Benchmark for C4H8Cl3MoO2 (P-1)

Volume
- calculated, r²SCAN+rVV10: 11.73 Å³/atom
- measured: 12.09 Å³/atom (100 K, diffraction)